DFT results

Compound  Space group  Case  Theory  Remark  Result  lab value
tetragonal AgLiMnS2  I-4m2, tetragonal  -  GGA-PBEsol  not the ground state  mass density 4.585 g/cm3; average distance from each atom to its closest neighbor 2.500 Å; cell length a 3.821 Å; c 11.60 Å; average nearest-neighbor distance at the 4-coordinate Mn site 2.349 Å  -
ScMoGa2  Pmm2  -  GGA-PBEsol  -  mass density 6.965 g/cm3; average distance from each atom to its closest neighbor 2.762 Å; cell length a 2.853 Å; cell parameter along the b axis 4.487 Å; c 5.221 Å; average nearest-neighbor distance at the 12-coordinate Mo site 2.849 Å  -
tetragonal Sr2SnHfO6  P4/mmm, tetragonal  -  GGA-PBE  -  mass density 6.725 g/cm3; average distance from each atom to its closest neighbor 2.226 Å; cell length a 4.135 Å; c 8.211 Å; average nearest-neighbor distance at the 4-coordinate Sn site 2.056 Å  -
tetragonal ordered Hf0.5Ti0.5O2  P4/mmm, tetragonal  -  GGA-PBE  -  mass density 7.896 g/cm3; average distance from each atom to its closest neighbor 2.134 Å; cell length a 3.508 Å; c 4.962 Å; average nearest-neighbor distance at the 8-coordinate Ti site 2.127 Å  Hf0.5Ti0.5O2 (Pbcn): density = 7.21 g/cm³
Ga4PAs2Sb  I-42m  -  GGA-PBEsol  -  mass density 5.180 g/cm3; average distance from each atom to its closest neighbor 2.421 Å; cell length a 5.722 Å; c 11.39 Å; average nearest-neighbor distance at the 4-coordinate Ga site 2.477 Å  -
orthorhombic ordered Ta0.75Nb0.25N  Pmm2, orthorhombic  -  r²SCAN  -  mass density 13.48 g/cm3; average distance from each atom to its closest neighbor 2.207 Å  -
tetragonal PdFe2CoNi8  P4/mmm, tetragonal  -  GGA-PBE  -  mass density 9.019 g/cm3; average distance from each atom to its closest neighbor 2.492 Å; cell length a 3.583 Å; c 10.71 Å; average nearest-neighbor distance at the 12-coordinate Pd site 2.572 Å  -
ZrSi5N8  I-4  -  GGA-PBEsol  -  mass density 3.872 g/cm3; average distance from each atom to its closest neighbor 1.759 Å; cell length a 6.687 Å; c 6.592 Å; average nearest-neighbor distance at the 4-coordinate Zr site 1.998 Å  -
calcite-type AlBO3  R-3c, rhombohedral  -  GGA-PBE  -  mass density 3.493 g/cm3; average distance from each atom to its closest neighbor 1.498 Å; cell length a 4.505 Å; c 13.92 Å; average nearest-neighbor distance at the 6-coordinate Al site 1.946 Å  a = 4.464, c = 13.745 Å (diffraction)
bcc Na  -  -  GGA-PBEsol  -  mass density 1.050 g/cm3; average distance from each atom to its closest neighbor 3.614 Å; cell length a 4.173 Å; average nearest-neighbor distance at the 8-coordinate Na site 3.614 Å  density = 971 kg/m³ (293 K), a = 4.29 Å (cubic)
In2AsSb  R3m  -  GGA-PBEsol  -  mass density 5.636 g/cm3; average distance from each atom to its closest neighbor 2.699 Å; cell length a 4.461 Å; c 43.74 Å; average nearest-neighbor distance at the 4-coordinate In site 2.734 Å  -
orthorhombic Li2PbIn  Pmmm, orthorhombic  ordered, space group P4/mmm, 33% unlike pairs  GGA-PBE  -  mass density 6.543 g/cm3; average distance from each atom to its closest neighbor 3.013 Å  -
β-NiAl  -  +2.4% uniaxial strain parallel to [001]  GGA-PBEsol  -  mass density 6.032 g/cm3; average distance from each atom to its closest neighbor 2.484 Å; min. Al–1NN distance 2.484 Å; longest Al–neighbour distance in the first coordination sphere 2.484 Å; strain averaged over the two transverse directions -0.871 %  unstrained NiAl (Pm-3m): density = 5.88 g/cm³
monoclinic Zr2NbSnTe8  P2/m, monoclinic  -  GGA-PBE  -  mass density 6.150 g/cm3; average distance from each atom to its closest neighbor 2.862 Å; cell length a 6.710 Å; cell parameter along the b axis 8.227 Å; c 6.921 Å; angle β between the conventional lattice vectors a and c 90.98 deg  -
hexagonal Ta5C6  P6_3/mcm, hexagonal  -  GGA-PBEsol  -  mass density 12.62 g/cm3; average distance from each atom to its closest neighbor 2.190 Å; cell length a 5.440 Å; c 10.03 Å; average nearest-neighbor distance at the 5-coordinate C site 2.197 Å  -
monoclinic WReSe4  P2_1/m, monoclinic  -  PBE+D3(BJ)  -  mass density 9.395 g/cm3; average distance from each atom to its closest neighbor 2.521 Å; cell length a 5.893 Å; cell parameter along the b axis 3.275 Å; c 12.63 Å; angle β between the conventional lattice vectors a and c 95.85 deg  -
GeSiP2O  Cc  -  GGA-PBEsol  -  mass density 3.192 g/cm3; average distance from each atom to its closest neighbor 1.926 Å; cell length a 10.17 Å; cell parameter along the b axis 6.214 Å; c 5.882 Å; angle β between the conventional lattice vectors a and c 90.27 deg  -
lacunar spinel Mo4GaSe8  -  (110) plane strained biaxially by +2.4%  GGA-PBEsol  -  mass density 6.769 g/cm3; average distance from each atom to its closest neighbor 2.448 Å; min. Mo–1NN distance 2.449 Å; longest Mo–neighbour distance in the first coordination sphere 2.966 Å; ε⊥ (normal to the (110) plane) -1.983 %  -
orthorhombic IrMn  Cmmm, orthorhombic  -  r²SCAN  not the ground state  mass density 14.27 g/cm3; average distance from each atom to its closest neighbor 2.594 Å; cell length a 2.916 Å; cell parameter along the b axis 4.598 Å; c 4.290 Å; average nearest-neighbor distance at the 10-coordinate Mn site 2.710 Å  -
trigonal TiReS3Se  P3m1, trigonal  -  PBE+D3(BJ)  -  mass density 6.155 g/cm3; average distance from each atom to its closest neighbor 2.422 Å; cell length a 3.293 Å; c 11.75 Å; average nearest-neighbor distance at the 6-coordinate Re site 2.397 Å  -
rhombohedral Hf5Si4N  R-3m, rhombohedral  -  r²SCAN  -  mass density 9.769 g/cm3; average distance from each atom to its closest neighbor 2.562 Å; cell length a 3.592 Å; c 46.50 Å; average nearest-neighbor distance at the 6-coordinate Si site 2.644 Å  -
trigonal GeSe2  P-3m1, trigonal  -  rev-vdW-DF2  -  mass density 5.562 g/cm3; average distance from each atom to its closest neighbor 2.590 Å; cell length a 3.622 Å; c 6.058 Å; average nearest-neighbor distance at the 6-coordinate Ge site 2.590 Å  GeSe2 (orthorhombic): density = 4.345 g/cm³
rhombohedral NaNbO3  R3m, rhombohedral  -  GGA-PBE  -  mass density 4.275 g/cm3; average distance from each atom to its closest neighbor 2.024 Å; cell length a 5.628 Å; c 6.963 Å; average nearest-neighbor distance at the 12-coordinate Na site 2.837 Å  NaNbO3 (orthorhombic, Pbcm): density = 4.55 g/cm³
tetragonal ordered Nb0.5Ta0.5C  P4/mmm, tetragonal  -  GGA-PBE  -  mass density 11.01 g/cm3; average distance from each atom to its closest neighbor 2.239 Å; cell length a 3.167 Å; c 4.479 Å; average nearest-neighbor distance at the 6-coordinate Nb site 2.239 Å  -